| Crystal | Symmetry | System | Method | Remark | Result | observed |
|---|---|---|---|---|---|---|
| geversite (platinum diantimonide) | - | (111) surface plane, 11.2 Å film | PBEsol | doubtful: the cells may differ in a second way, such as a distortion that only some of them made, so their differences needn't come from the stated change | nearest-neighbor distance averaged over all atoms 2.674 angstrom; slab thickness between the outermost nuclei 9.631 angstrom; min. internuclear distance 2.637 angstrom | - |
| K2NiF4-type barium orthoplumbate(001) | - | 13.4 Å film | revPBE+D3(BJ) | - | EA 2.4 eV | - |
| AsNi2Sb(11-20) | P-6m2, no. 187 | 7.5 Å film | r2SCAN | - | work function 4.9 eV | - |
| NbZn3 | - | (111) thin film, about 9 Å thick, with Ir for the outermost Zn | LDA | - | work function 5.2 eV | - |
| Al4As2PSb | Pm, no. 6 | neutral As vacancy defect (Vac_{As}) (site 2 of 2), 32-atom cell | PBE | doubtful | net spin magnetic moment per cell 0.498 Bohr magnetons; maximum atom-resolved spin moment 0.032 Bohr magnetons | - |
| As2NiTe2Zn(100) | Pmn21, no. 31 | 4.3 Å film | r2SCAN | - | EA 4.4 eV | - |
| MgZn3S2Se2 | P3m1 | Cu substituting for Zn (next to 4 Se), 1 in 12 | PBEsol | - | cell parameter a 3.902 angstrom; lattice constant c 13.02 angstrom; average distance from the dopant site to its 4 nearest neighbors 2.370 angstrom; ΔV/V (per-atom volumes) -0.837 % | - |
| chalcopyrite CuInSe2 | I-42d | - | PBE | - | C44 30.53 GPa; Poisson's ratio (Voigt–Reuss–Hill average) 0.321; polycrystalline longitudinal sound velocity 3.871 km/s; polycrystalline transverse sound velocity 1.986 km/s; Debye temperature from elastic wave velocities 225.3 K | Poisson's ratio 0.35 (polycrystal, 295 K, from pulse-echo speeds of sound), longitudinal speed of sound 4.143 km/s (polycrystal, 295 K, ultrasonic pulse-echo), transverse speed of sound 2.1 km/s (diamond-like, literature experiment), Debye temperature 222 K (calorimetric, low-temperature heat capacity) |
| W3Mo2N5 | Cm | Ta substituting for W (site 3 of 3), 11.1% Ta | PBEsol | - | density of states within about 0.4 eV of the Fermi energy 0.499 states/eV per atom | - |
| MgPb2 | P-6m2 | - | SCAN | - | density of states within about 0.4 eV of the Fermi energy 0.460 states/eV per atom | - |
| CHfTi | Cmmm, no. 65 | - | PBEsol | - | average volume per atom 14 Å3/atom | - |
| AsIn2P(11-20) | R-3m, no. 166 | 7.8 Å film | PBEsol | - | nearest-neighbor distance averaged over all atoms 2.641 angstrom; slab thickness between the outermost nuclei 6.108 angstrom; min. internuclear distance 2.605 angstrom | - |